DFT results

* rock-salt ZnO [Fm-3m], -0.5% uniaxial strain along [111]: DFT-HSE06 atomic volume 9.7 A^3/atom [experiment: unstrained ZnO (P63mc): volume = 11.80 Å³/atom (diffraction)]
* monoclinic C2H5NO2 [P2_1, monoclinic], under 4 GPa: DFT (LDA) (remark: doubtful: it includes the strain energy of another functional's geometry) enthalpy relative to the P31 phase -1.43 meV/atom
* TaW7 [Cmmm]: DFT-PBEsol frequency of the lowest Γ-point optical mode (negative values denote imaginary frequencies) 143.8 cm⁻¹
* rhombohedral Pt2Cu3Ga2 [R3m, rhombohedral], +1.5% uniaxial strain parallel to [0001]: DFT-r2SCAN mean transverse normal strain -0.481 %
* monoclinic C5H5BrIN [P2_1/m, monoclinic]: rVV10 effective mass of electrons 2.34 m_e
* trigonal Hf2ZrSe5Te [P3m1, trigonal]: r²SCAN+rVV10 enthalpy of formation -1.46 eV atom⁻¹
* NaBaVF6 [P312], -1% biaxial strain in the (0001) plane: DFT-PBEsol net spin moment 0.22 Bohr magnetons per atom
* CsAs4N3O6 [P6/mmm], +3.6% shear strain between [1-100] and [11-20]: DFT-r2SCAN effective mass of electrons 0.45 m_e
* Nb4TaC4 [I4/m]: DFT-PBEsol atomic volume 12.0 A^3/atom
* tetragonal LiBSe2 [I-42d, tetragonal], -0.5% uniaxial strain parallel to [001]: MS0 effective mass of electrons 0.41 m_e
* rhombohedral In2Ga5As5Sb2 [R3m, rhombohedral], under 2 GPa: optPBE-vdW atomic volume 26.6 A^3/atom
* tetragonal ZrAgSi [I4/mmm, tetragonal]: OFR2 mean density of states in a window of roughly ±0.2 eV centred on E_F 0.280 states/eV per atom
* trigonal ZnBiP [P3m1, trigonal]: DFT-r2SCAN enthalpy of formation 0.12 eV atom⁻¹
* U2Zr [P6/mmm]: DFT-PBEsol mean density of states in a window of roughly ±0.2 eV centred on E_F 1.980 states/eV per atom, average Fermi velocity 2.041 10⁵ m/s
* monoclinic Ni3AgSn2Sb [Cm, monoclinic], under 12 GPa: DFT-r2SCAN a 11.68 Å, cell length b 4.024 Å, unit-cell parameter c 4.933 Å, calculated density 9.652 g/cm^3, ⟨d_NN⟩ 2.476 Å, shortest Ni nearest-neighbour distance 2.430 Å
* tetragonal Ru2TiNiAl4 [P4mm, tetragonal]: BLYP+SOC computed band gap 0.00 eV
* cubic SrMnIn3 [Pm-3m, cubic], uniaxial ε_[001] = +2%, ε_⊥ = 0: DFT (LDA) maximum spin magnetic moment on a single atom 2.037 Bohr magnetons, E(ε) − E(0) 4.791 meV/atom, uniaxial stress (+ tensile, − compressive) 2.995 GPa
* orthorhombic C5H7Br2N5 [Pnma, orthorhombic]: r²SCAN+D3(BJ) atomic volume 11.6 A^3/atom
* chalcopyrite magnesium germanium phosphide, under 4.5 GPa: DFT-HSE06 computed smallest direct gap 1.937 eV [experiment: MgGeP2 (sphalerite, F-43m) at ambient pressure: band gap = 2.0 eV]
* orthorhombic Hf2Ti2In [Pmmm, orthorhombic], (001) in-plane biaxial strain of +2%, no out-of-plane cell relaxation: DFT-PBEsol (remark: doubtful) E(ε) − E(0) 10.45 meV/atom
* monoclinic WTi2O6 [C2, monoclinic]: DFT-PBEsol net spin moment 0.14 Bohr magnetons per atom
* tetragonal yttrium orthovanadate [I4_1/amd, tetragonal], under biaxial strain of -2% in the (100) plane: DFT-HSE06 computed smallest direct gap 4.646 eV, hole conductivity effective mass (directional harmonic mean) 4.037 m_e, mean in-plane stress σ_∥ (positive = tensile) -7.461 GPa [experiment: unstrained YVO4 (I41/amd): band gap = 3.8 eV]
* rhombohedral LuBiO2 [R-3m, rhombohedral]: DFT-r2SCAN enthalpy of formation -2.60 eV atom⁻¹
* TaTi5C4 [P3m1]: MACE-MPA-0 (machine-learned potential) frequency of the lowest Γ-point optical mode (negative values denote imaginary frequencies) -70.98 cm⁻¹
* trigonal cadmium telluride [P-3m1, trigonal]: LDA (VWN) hole conductivity effective mass (directional harmonic mean) 0.215 m_e [experiment: CdTe (F-43m): hole mass = 0.63 m_e]
* Ca2MnSbO6 [C2/m]: DFT-PBEsol (remark: not the ground state) atomic volume 11.7 A^3/atom
* monoclinic Y3Te2Se2 [C2/m, monoclinic]: DFT-r2SCAN enthalpy of formation -1.94 eV atom⁻¹
* trigonal Ca2MgS3 [P-3m1, trigonal]: DFT-r2SCAN enthalpy of formation -2.19 eV atom⁻¹
* Al3In3N3P2As [P1], on the lattice of Al3Ga3N3P2As: DFT-PBEsol computed band gap 0.00 eV
* MgZn2Cl6 [C2/m], -2.25% biaxial strain in the (001) plane: r²SCAN+rVV10 a 15.18 Å, cell length b 3.484 Å, unit-cell parameter c 7.310 Å, calculated density 3.242 g/cm^3, ⟨d_NN⟩ 2.449 Å, shortest Zn nearest-neighbour distance 2.438 Å
* NiAs-type titanium monotelluride, under 1.5 GPa: DFT-PBEsol atomic volume 20.1 A^3/atom [experiment: TiTe (P63/mmc) at ambient pressure: volume = 20.34 Å³/atom (diffraction)]
* tetragonal Mn2RuAuSb2 [P-4m2, tetragonal], uniaxial ε_[110] = +3%, ε_⊥ = 0: PBEsol+DMFT maximum long-time d-shell magnetic moment in the paramagnetic phase 3.827 Bohr magnetons, largest instantaneous d-electron local moment 3.933 Bohr magnetons